Compound & Symmetry & Method & Volume [Å³/atom] & measured \\
\hline
K$_{3}$Ta$_{2}$AsS$_{11}$ & Cc & vdW-DF3-opt2 & 24.0 & volume 24.22 Å³/atom (100 K, diffraction) \\
full-Heusler Pd$_{2}$TiSn & - & MACE-MPA-0 (a learned potential that was trained on PBE), at its own relaxed structure and not DFT's & 16.9 & - \\
EuZn$_{2}$P$_{2}$ & P-3m1 & r2SCAN & 19.7 & - \\
potassium triborate & P2$_{1}$/c & PET-OMATPES (a learned potential that was trained on r2SCAN), at its own relaxed structure and not DFT's & 12.0 & - \\